First-principles data

LaAl2B in P6_222, no. 180, +1% [11-20] uniaxial strain
functional: PET-OMAD-S (machine-learned potential)
strain energy: 0.774 meV atom⁻¹
stress along the uniaxial loading direction (positive for tension): 1.305 GPa

Zn2Cd4SeTe5 in Pmm2, no. 25
functional: PBEsol+D3(BJ)
mean atomic volume: 30 A^3/atom

zinc-blende InSb
functional: PBE+D3
mean atomic volume: 36 A^3/atom
measured: volume = 33.85 Å³/atom (diffraction)

HfS2 in P-3m1, no. 164, cell parameters taken from PtS2
functional: LDA
electronic DOS in a window of about ±0.2 eV centered on the Fermi energy: 0.106 states/eV per atom